Ta5W in C2/m by r2SCAN+rVV10 => formation energy from the elements -0.04 eV/atom
wurtzite-stannite copper zinc silicon selenide by HSEsol => calculated E_g (direct) 1.71 eV, mass density 5.36 g/cc, formation energy with respect to competing phases -15 meV atom⁻¹; vs experiment: smallest direct gap 2.35 eV (wurtz-stannite, 300 K), density 5.25 g/cm³
AuAsN₂ in I4̄2d, no. 122 by r2SCAN => mean atomic volume 13.0 Å³/atom
Sc7CrB16 in P6/mmm by r2SCAN => formation energy from the elements -0.85 eV/atom
Fe7Ga(PO4)8 in P1, (001) surface by r2SCAN+U => surface energy per unit area 0.65 J m⁻²
Y₄C₅ in P2/m, no. 10 by r2SCAN => formation energy from the elements -0.47 eV/atom
Zr₃RuO in Cmcm, no. 63, sulfur interstitial by r2SCAN (remark: with one O atom pushed out of its site) => volume change on inserting one S atom 22.6 Å^3
LiSb₃O₈ in C2/c, no. 15 by r2SCAN => compression modulus 139 GPa
sanmartinite (zinc tungstate) by HSE06 => magnetization M 0.00 μB/atom
La₂Al₁₇ in R3̄m, no. 166, (112̄0) facet by r2SCAN => surface energy per unit area 0.95 J m⁻²
Ti₆Ge₅ in Ibam, no. 72 by LDA => mass density 6.52 g/cc, formation energy with respect to competing phases 12 meV atom⁻¹, DOS(E_F) 0.89 per eV per atom
MgGa2SiN4 in Pmn21 by HSE06 => mean atomic volume 11.0 Å³/atom
HfTi₂N₄ in Cmcm, no. 63, boron interstitial by r2SCAN => binding energy E_b of one inserted B atom 2.46 eV, volume change on inserting one B atom 2.6 Å^3, change in total magnetization of the cell upon insertion of one B atom 0.00 μ_B
MgMnO₃ ilmenite by HSE06 => max. atomic moment 2.60 μ_B, magnetisation μ_0M 0.00 T, ferromagnetic stabilization energy relative to the lowest competing magnetic order -2 meV per magnetic atom; vs experiment: ordered moment 2.527 μB (for Mn, 3 K, powder neutron diffraction)
Cs2NaCrF6 in R-3m by r2SCAN+rVV10 (remark: the magnetic order is undecided) => max. atomic moment 2.40 μ_B, magnetisation μ_0M 0.21 T, ferromagnetic stabilization energy relative to the lowest competing magnetic order 0.0 meV per magnetic atom
BaMg₄Si₃ in P4/mmm, no. 123, (101) facet by PBEsol => surface energy per unit area 0.82 J m⁻²
silicon monotelluride (SiTe) in Cmc2₁, no. 36 by vdW-DF3-opt2 => mean atomic volume 27.9 Å³/atom
Ba₃Si₂As₄ in C2/c, no. 15 by G0W0 from r2SCAN => calculated electronic energy gap E_g in the G0W0 approximation 1.58 eV
HgSb2 in P-3m1, interstitial Cl by r2SCAN+rVV10 (remark: with one Hg atom pushed out of its site) => volume change on inserting one Cl atom 71.1 Å^3
YNiSi₃ in Cmmm, no. 65, (131) facet by r2SCAN (remark: on (131), with the saddle 0.29 eV below the gas) => energy barrier for dissociating gaseous H₂ on the surface (r²SCAN) 0 eV
CsInF₃ in Fm3̄m, no. 225 by an optimally tuned hybrid with spin-orbit coupling => calculated band gap E_g 5.83 eV
NaTi₅Te₁₀ in P1̄, no. 2, (011̄) facet, same orientation, cut at a different position by r2SCAN+rVV10 => surface energy per unit area 0.22 J m⁻²
Sr2NiMoO6 in I4/m by r2SCAN+U+rVV10 => mass density 5.86 g/cc, formation energy with respect to competing phases -32 meV atom⁻¹
TbCo₂Ge₂ in I4/mmm, no. 139 by r2SCAN => formation energy from the elements -0.57 eV/atom
CaCO3 in P-1 by r2SCAN => calculated band gap E_g 5.46 eV
Ca₃₅TaN₁₂Te₁₈ in P1, no. 1, (100) facet by r2SCAN+rVV10 (remark: may be polar) => surface energy per unit area 0.87 J m⁻²
TcMn₂C in Pnma, no. 62 by r2SCAN => mean atomic volume 11.2 Å³/atom
Ti₄VSi₃ in I4/mcm, no. 140 by r2SCAN+rVV10 => mean atomic volume 14.6 Å³/atom
CaPd3P16F48 in R3m by HSE06 => calculated E_g (direct) 1.78 eV, calculated band-gap energy (incl. SOC) 1.36 eV
La2ZnFeO6 in C2/m by r2SCAN => mass density 6.83 g/cc, formation energy with respect to competing phases -18 meV atom⁻¹, atomization energy per atom 5.79 eV/atom
Y₂FeCrO₆ in P2₁/c, no. 14 by r2SCANh => calculated E_g (direct) 2.95 eV, calculated band-gap energy (incl. SOC) 2.90 eV, mass density 5.75 g/cc, formation energy with respect to competing phases 3 meV atom⁻¹
Sc₂Ti₂O₇ in C2/m, no. 12 by G0W0 from r2SCAN => minimum direct band gap E_g (G0W0 on r2SCAN) 6.18 eV, smallest vertical gap minus band gap by single-shot GW on r2SCAN orbitals 0.13 eV